Q: What does PBE0@PBE give for the (100) surface of tetragonal ClOY (P4/nmm, No. 129) (9.8 Å film)?
A: The calculated lowest direct bandgap is 6.732 eV.

Task: estimate the r2SCAN+D3(BJ)-ATM result for the (100) surface of theta-Al<sub>2</sub>O<sub>3</sub> (11.6 Å film).
Answer: calculated energy band gap 5.32 eV
In experiments on bulk Al2O3 (θ, C2/m), the band gap is 7.4 eV.

Q: What does DFT (PBEsol) give for the (11-20) surface of AgCrSeTe (R3m, No. 160) (5.6 Å film)?
A: The magnetic moment is 0.75 μB per atom.

Task: estimate the DFT (PBE) result for HfTiV2O8 (Pm).
Answer: maximum atom-resolved spin moment 0.703 μ_B and mixing enthalpy with respect to P21/m TiVO<sub>4</sub> and P21/m HfVO<sub>4</sub> 5.971 meV per atom

Task: estimate the PBE+D3(BJ) result for a free-standing 2D crystal of AsBrTa (R3m, No. 160) (3 layers).
Answer: cleavage energy 0.65 J/m2

Task: estimate the DFT (PBEsol) result for Pd<sub>3</sub>PtTe<sub>4</sub> (palladium platinum telluride) (P-3m1, No. 164) (remark: without LO-TO splitting).
Answer: highest phonon wavenumber at q = 0 (without LO–TO splitting) 179 1/cm

Task: estimate the DFT-LDA result for the (100) surface of TaRe intermetallic (Cmmm, No. 65) (11.0 Å film).
Answer: density of states within about 0.2 eV of the Fermi energy 0.835 states/eV per atom

Q: What does rVV10 give for the (100) surface of Ba<sub>2</sub>SnPbO<sub>6</sub> (barium tin lead oxide) (I4/m, No. 87) (8.9 Å film)?
A: The conduction band minimum below the vacuum level is 5.55 eV.

Task: estimate the DFT (PBE) result for Hf2TiNiSi8 (Pm).
Answer: density of states within about 0.4 eV of the Fermi energy 0.279 states/eV per atom

Task: estimate the PBE+D3(BJ) result for Sb substituting for Se (site 1 of 4) in Mo4Se4TeS3 (Cm) (1 in 8).
Answer: a-axis lattice constant 26.40 angstrom, lattice parameter b 3.257 angstrom, unit-cell parameter c 5.624 angstrom, mean distance between the dopant and its 3 nearest neighbours 2.760 angstrom and per-atom volume change ΔV/V<sub>0</sub> 0.975 %

Q: What does WC give for the neutral O vacancy (VO) (6-fold site) in BaSrNb<sub>2</sub>O<sub>6</sub> (barium strontium niobium oxide) (P4/mmm, No. 123) (30-atom cell)?
A: The density of states within about 0.4 eV of the Fermi energy is 0.293 states/eV per atom.

Q: What does DFT-LDA give for Bi<sub>2</sub>Te<sub>3</sub> (bismuth telluride) (R-3m, No. 166)?
A: The average volume per atom is 33.2 Å3/atom.
Experimentally, Bi2Te3 (R-3m) has a volume of 33.95 Å³/atom (diffraction).

Task: estimate the DFT (PBEsol) result for Au substituting for Mg in MgLu2S4 (I41/amd) (1 in 4) (remark: doubtful).
Answer: net spin magnetic moment per cell 0.318 μ_B and maximum atom-resolved spin moment 0.080 μ_B

Task: estimate the HSEsol result for the neutral O vacancy (VO) (site 2 of 2) in MnCr<sub>2</sub>O<sub>4</sub> (manganese chromium oxide) (F-43m, No. 216) (28-atom cell).
Answer: calculated maximum gap around the Fermi energy 2.534 eV, calculated energy of the lowest unoccupied state relative to the highest occupied state 2.534 eV, net spin magnetic moment per cell 24 μ_B and maximum atom-resolved spin moment 4.065 μ_B
Experiment gives undoped MnCr2O4 (Fd-3m) a band gap of 2.5 eV (single crystal, 10 K, optical conductivity onset from reflectivity).

Task: estimate the DFT (PBE) result for Sc3AlN4 (Cmmm).
Answer: calculated maximum gap around the Fermi energy 0.258 eV and calculated energy of the lowest unoccupied state relative to the highest occupied state 0.258 eV

Task: estimate the DFT (PBE) result for a sheet of PdTaNbS6.
Answer: density of states within about 0.4 eV of the Fermi energy 0.146 states/eV per atom

Task: estimate the DFT (PBEsol) result for InGaSb<sub>2</sub> (indium gallium antimonide) (C2, No. 5).
Answer: formation energy from the elements -0.09 eV/atom

Q: What does DFT (PBE) give for the neutral Rb vacancy (VRb) in rock salt BrRb (32-atom cell, Br-rich) (remark: doubtful)?
A: The defect formation energy is 1.02 eV.

Task: estimate the PBEsol+D3 result for the (11-20) surface of AlAs<sub>2</sub>Ga<sub>2</sub>P (P3m1, No. 156) (7.9 Å film).
Answer: conduction band minimum below the vacuum level 4.11 eV

Q: What does PBEsol+D3(BJ) give for the (010) surface of MgZn<sub>3</sub>O<sub>4</sub> (magnesium zinc oxide) (Amm2, No. 38) (7.9 Å film) (remark: doubtful: it includes the strain energy of another functional's geometry)?
A: The surface energy per unit area is 3.00 J/m2.

Task: estimate the DFT (PBEsol) result for the (001) surface of rock-salt AgCl (Fm-3m) (21.8 Å film).
Answer: ionization potential (IP) 5.34 eV
Experimentally, AgCl (Fm-3m) has an ionisation energy of 7.55 eV (UPS).

Q: What does DFT (PBE) give for the (110) surface of ScAlN<sub>2</sub> (scandium aluminum nitride) (P4/mmm, No. 123) (6.5 Å film)?
A: The ionization potential (IP) is 3.62 eV.

Q: What does r2SCAN meta-GGA give for Nb substituting for Hf in HfTiSi4 (F222) (1 in 6)?
A: The density of states within about 0.4 eV of the Fermi energy is 0.304 states/eV per atom.

Task: estimate the DFT (PBEsol) result for a S atom occupying a N lattice site (SN) (site 3 of 6) in HfZr<sub>4</sub>TiN<sub>6</sub> (hafnium zirconium titanium nitride) (Cm, No. 8) (1 in 18).
Answer: density of states within about 0.4 eV of the Fermi energy 0.313 states/eV per atom

Q: What does DFT (PBEsol) give for ScAlO<sub>3</sub> (scandium aluminum oxide) (C2/m, No. 12)?
A: The shortest interatomic contact is 1.766 angstrom.

Task: estimate the HSE06@PBE result for In<sub>2</sub>AlGa<sub>2</sub>As<sub>5</sub> (indium aluminum gallium arsenide) (P1, No. 1).
Answer: calculated energy band gap 1.11 eV

Task: estimate the DFT (PBEsol) result for the (111) surface of Fe (Fm-3m, No. 225) (7.9 Å film).
Answer: work function φ 5.36 eV
Measurements on Fe (Im-3m) find a work function of 4.3 eV (single crystal, (111) face).

Task: estimate the rev-vdW-DF2 result for the neutral vanadium vacancy (Vac<sub>V</sub>) in MoSeTe<sub>3</sub>V (P3m1, No. 156) (24-atom cell).
Answer: density of states within about 0.4 eV of the Fermi energy 0.390 states/eV per atom and maximum atom-resolved spin moment 0.000 μ_B

Q: What does PBE+D3(BJ) give for Sb2SSeTe (R3m)?
A: The electron effective mass m* is 0.12 mₑ.

Q: What does DFT (PBEsol) give for an Al atom occupying a Si lattice site (AlSi) (site 1 of 3) in CGe<sub>4</sub>Si<sub>3</sub> (R3m, No. 160) (1 in 12)?
A: The a-axis lattice constant is 3.739 angstrom, the unit-cell parameter c is 37.64 angstrom, the mean distance between the dopant and its 4 nearest neighbours is 2.364 angstrom and the per-atom volume change ΔV/V<sub>0</sub> is 0.042 %.

Q: What does PBEsol+D3 give for the (100) surface of β-Ga<sub>2</sub>O<sub>3</sub> (17.9 Å film)?
A: The ionization potential (IP) is 7.08 eV.

Task: estimate the SevenNet-l3i5 (machine-learned potential) result for HfTa<sub>2</sub>TiO<sub>8</sub> (hafnium tantalum titanium oxide) (Cmm2, No. 35).
Answer: compression modulus 194 GPa